First-principles data

[r2SCAN] alpha-CaAlF5 (No. 15) (remark: without LO-TO splitting): top optical phonon = 699 cm⁻¹
[r2SCAN] tetragonal Zr2Pt2GaSb (No. 122) (remark: without LO-TO splitting): top optical phonon = 236 cm⁻¹
[r2SCAN+U] Sr3ZnNiO6 (R-3c) (remark: without LO-TO splitting): top optical phonon = 599 cm⁻¹
[r2SCAN] TmN (Fm-3m) (remark: without LO-TO splitting): top optical phonon = 197 cm⁻¹
[r2SCAN+rVV10] trigonal ordered Cd0.5Zn0.5Se (No. 156) (remark: without LO-TO splitting): top optical phonon = 213 cm⁻¹
[r2SCAN] orthorhombic La2MoTe3O12 (No. 62) (remark: without LO-TO splitting): top optical phonon = 919 cm⁻¹
[r2SCAN] rhombohedral BiTa3(PO4)6 (No. 146) (remark: without LO-TO splitting): top optical phonon = 1259 cm⁻¹
[r2SCAN+rVV10] monoclinic Ba2P2S6 (No. 14) (remark: without LO-TO splitting): top optical phonon = 608 cm⁻¹
[r2SCAN+U] monoclinic BiMnO(PO4) (No. 14) (remark: without LO-TO splitting): top optical phonon = 1101 cm⁻¹
[r2SCAN+U+rVV10] monoclinic CoMn5O12 (No. 12) (remark: without LO-TO splitting): top optical phonon = 649 cm⁻¹
[r2SCAN+rVV10] hexagonal CsHoS2 (No. 194) (remark: without LO-TO splitting): top optical phonon = 292 cm⁻¹
[r2SCAN] perovskite-type YRh3B (No. 221) (remark: without LO-TO splitting): top optical phonon = 510 cm⁻¹
[r2SCAN] cubic PtBe5 (No. 216) (remark: without LO-TO splitting): top optical phonon = 886 cm⁻¹
[r2SCAN] orthorhombic Ho2SiO4Se (No. 57) (remark: without LO-TO splitting): top optical phonon = 980 cm⁻¹
[r2SCAN] rhombohedral KPt2S3 (No. 166) (remark: without LO-TO splitting): top optical phonon = 353 cm⁻¹
[r2SCAN+rVV10] monoclinic CH5ClNO3PZn (No. 14) (remark: without LO-TO splitting): top optical phonon = 3387 cm⁻¹
[r2SCAN] Pr3Al4Si6 (P-3m1) (remark: without LO-TO splitting): top optical phonon = 383 cm⁻¹
[r2SCAN+rVV10] CaMg2Sb2 (P-3m1) (remark: without LO-TO splitting): top optical phonon = 252 cm⁻¹
[r2SCAN+U] orthorhombic Bi2NiO6 (No. 58) (remark: without LO-TO splitting): top optical phonon = 603 cm⁻¹
[r2SCAN+rVV10] orthorhombic Cs2Te5 (No. 63) (remark: without LO-TO splitting): top optical phonon = 172 cm⁻¹
[r2SCAN] Ca2PtO4 (Cmmm) (remark: without LO-TO splitting): top optical phonon = 544 cm⁻¹
[r2SCAN] 2H-AgInO2 (P63/mmc) (remark: without LO-TO splitting): top optical phonon = 648 cm⁻¹ [experiment: AgInO2 (3-layer polytype, R-3m): highest zone-centre phonon 614 cm⁻¹ (powder, Raman)]
[r2SCAN] BaTiV2O8 (P-3m1) (remark: without LO-TO splitting): top optical phonon = 988 cm⁻¹
[r2SCAN] monoclinic Sr2LaTaO6 (No. 14) (remark: without LO-TO splitting): top optical phonon = 766 cm⁻¹
[r2SCAN+rVV10] trigonal Ge2As2Se5 (No. 164) (remark: has imaginary modes; without LO-TO splitting): top optical phonon = 234 cm⁻¹
[r2SCAN] tetragonal BaC2 (No. 139) (remark: without LO-TO splitting): top optical phonon = 1892 cm⁻¹ [experiment: highest zone-centre phonon 1832 cm⁻¹ (powder)]
[r2SCAN] monoclinic Na4Li5(BO3)3 (No. 15) (remark: without LO-TO splitting): top optical phonon = 1345 cm⁻¹
[r2SCAN+U] monoclinic Mg2Mn(PO4)2 (No. 14) (remark: without LO-TO splitting): top optical phonon = 1130 cm⁻¹
[r2SCAN] triclinic La3Re2O9 (No. 2) (remark: without LO-TO splitting): top optical phonon = 767 cm⁻¹
[r2SCAN] orthorhombic KNaGeF6 (No. 62) (remark: has imaginary modes; without LO-TO splitting): top optical phonon = 660 cm⁻¹
[r2SCAN] double perovskite LiBa2ReO6 (remark: without LO-TO splitting): top optical phonon = 812 cm⁻¹
[r2SCAN+U] BaMnSi3O9 (P-6c2) (remark: without LO-TO splitting): top optical phonon = 1129 cm⁻¹